Q: What does r²SCAN give for BaTmMn₂O₆ (Pmn2₁, orthorhombic) (remark: 4f levels left out)?
A: The theoretical band gap on the k-point mesh, which may exceed the true gap (0 if below 0.1 eV) is 0.00 eV.

Task: estimate the PBEsol result for SiGe (P3m1, trigonal) (+1.5% strain applied along the [0001] axis).
Answer: lattice parameter a 3.906 Å, lattice parameter c 19.67 Å, density ρ 3.860 g/cm^3, ⟨dNN⟩ 2.403 Å, distance from silicon to the closest atom in its first coordination shell 2.388 Å and maximum first-shell bond length around silicon 2.439 Å

Task: estimate the r²SCAN result for YGaAl2N4 (C2/m) (+1% uniaxial strain along [100], other dimensions held) (remark: doubtful).
Answer: directional harmonic mean hole mass ⟨1/mh*⟩⁻¹ 0.492 m0

Task: estimate the PET-OMAD-S (machine-learned potential) result for Hf₂Rh₃Zn₃ (P4mm, tetragonal).
Answer: volume per atom 15 A^3/atom

Q: What does PET-OMat-S (machine-learned potential) give for WCrN (P4/nmm, tetragonal)?
A: The volume per atom is 11 A^3/atom.

Task: estimate the PBEsol result for a sheet of Re2S3Se.
Answer: density of states within about 0.2 eV of the Fermi energy 0.251 states/eV per atom

Task: estimate the r²SCAN result for GeSi₄C₅ (Cm, monoclinic) ((100) biaxial strain, ε∥ = +4.5%, ε⊥ = 0).
Answer: density of states within about 0.2 eV of the Fermi energy 0.078 states/eV per atom and mean biaxial stress (tension positive) 15.35 GPa

Task: estimate the rVV10 result for CdI2-type MgI₂ ((0001) biaxial strain, ε = +1.6%).
Answer: volume per atom 35 A^3/atom
When unstrained MgI2 (P-3m1) is measured, the volume is 34.18 Å³/atom (150 K, diffraction).

Q: What does PBEsol give for SrCaTi₂O₆ (I-42m, tetragonal) (under 6 GPa pressure)?
A: The volume per atom is 11 A^3/atom.

Q: What does PET-OMat-S (machine-learned potential) give for Co₃Cu (P-6m2, hexagonal) (remark: without LO-TO splitting)?
A: The maximum zone-center phonon frequency (no LO-TO splitting) is 277 cm-1.

Task: estimate the PBEsol result for CdO (F-43m) (-1% biaxial strain in the (110) plane).
Answer: volume per atom 16 A^3/atom
In the lab, unstrained CdO (Fm-3m) shows a volume of 12.94 Å³/atom (diffraction).

Q: What does r²SCAN give for TiSiC2 (Cm) (+2.4% biaxial strain in the (001) plane, other dimensions held) (remark: doubtful)?
A: The electron effective mass is 0.66 m0.

Task: estimate the r²SCAN result for a two-dimensional structure of IrO₂ (biaxially strained in plane by +2%) (remark: without LO-TO splitting).
Answer: maximum zone-center phonon frequency (no LO-TO splitting) 535 cm-1

Q: What does PW91 give for CdZn₂S₂Te (P3m1, trigonal) ((11-20) biaxial strain, ε = +1%)?
A: The theoretical electronic band gap is 0.0 eV.

Q: What does PET-MAD-S 1.6 (machine-learned potential) give for Li₂InAlS₄ (I-4, tetragonal)?
A: The volume per atom is 21 A^3/atom.

Q: What does PBEsol give for hexagonal ZnS (under uniaxial strain of +2.4% in the [11-20] direction, other dimensions fixed) (remark: without LO-TO splitting)?
A: The maximum zone-center phonon frequency (no LO-TO splitting) is 328 cm-1.
In the lab, unstrained ZnS (F-43m) shows a highest zone-centre phonon of 277 cm⁻¹ (Raman scattering at room temperature).